Calculated properties

According to vdW-DF3-opt1, the (10-10) surface of Ca3PtAl3Sn2 (P-62m) (6.3 Å film) has a calculated VBM–CBM gap of 0.00 eV.

At the r²SCAN level, a neutral Ag vacancy in Ca2AgO6At (R3) (40-atom cell) shows a mean outward relaxation of the nearest neighbours around the defect of 0.057 angstrom and a displacement d_max of the most displaced host atom of 0.288 angstrom.

At the HSE level, the Ba5Zn4Ga (110) surface (P4/mmm) (film thickness 8.5 Å) (remark: doubtful) shows a mean density of states in a window of roughly ±0.2 eV centred on EF of 0.720 states/eV per atom.

According to r²SCAN, the MgCu2SnSe4 (010) surface (Pmn2_1) (film thickness 14.0 Å) has a specific surface energy of 0.59 J/m².

According to HISS, the Cd5S3SeTe (010) surface (Imm2) (film thickness 6.4 Å) has a calculated VBM–CBM gap of 2.22 eV.

At the HSE level, an oxygen atom occupying a nitrogen lattice site (site 1 of 2) in Al4N3P (Cmc2_1) (1 out of 18) shows a cell parameter a of 6.685 angstrom, a length of lattice vector b of 11.34 angstrom, a unit cell dimension c of 5.225 angstrom, a mean dopant–neighbour distance over the 4 closest atoms of 2.008 angstrom and a relative change in volume per atom of -0.036 %.

At the HSE12s level, La5As4Bi (I4/mmm) shows a mean density of states in a window of roughly ±0.2 eV centred on EF of 0.051 states/eV per atom.

According to HSE, the MnAu2Ga (110) surface (Fm-3m) (film thickness 4.5 Å) has a total magnetic moment per atom of 1.20 μ_B/atom.

Experiment gives undoped Li2O (Fm-3m) a band gap of 8.0 eV. At the r²SCAN+SOC level, Ir substituting for Li (4-fold site) in Li2O (Pnma) (1 in 32) (remark: doubtful) shows a calculated largest Eg near the Fermi energy of 2.330 eV.

At the HISS level, a neutral missing fluorine atom (next to 1 Sc and 1 Sn) in ScSnF5 (C2/c) (28-site supercell) shows a calculated largest Eg near the Fermi energy of 2.700 eV, a calculated energy gap between occupied and unoccupied states of 1.854 eV, a total spin magnetic moment of the cell of 1 Bohr magnetons and a max. atomic spin moment ms of 0.135 Bohr magnetons.

According to r²SCAN, a neutral zirconium-on-lithium antisite defect (site 1 of 2) in Li2MnZrSe4 (P2/m) (32 atoms per supercell, pure elements as reference) (remark: not the ground state) has a ΔEf of 0.36 eV.

According to r²SCAN+rVV10, the Ga2MnWO8 (100) surface (Cmmm) (film thickness 9.5 Å) has an electron work function of 7.08 eV.

According to r²SCAN, the SrPb2Te3 (10-10) surface (P-3m1) (film thickness 11.9 Å) has an electron affinity (EA) of 3.97 eV.

According to HSE, the V5Co (010) surface (Cmmm) (film thickness 18.3 Å) has a calculated VBM–CBM gap of 0.00 eV.

According to SOGGA11, a neutral missing gold atom in Ti3AuC (Cmcm) (30 atoms per supercell, pure elements as reference) (remark: doubtful: it includes the strain energy of another functional's geometry) has a ΔEf of 2.25 eV.

At the r²SCAN+rVV10 level, a nickel atom occupying a copper lattice site (next to 6 Co and 6 Cu) in Co3Cu4 (R-3m) (with 6.25% nickel) shows a mean density of states in a window of roughly ±0.4 eV centred on EF of 0.620 states/eV per atom, a spin polarisation near the Fermi level of -52.08 %, a total spin magnetic moment of the cell of 21.91 Bohr magnetons and a max. atomic spin moment ms of 1.925 Bohr magnetons.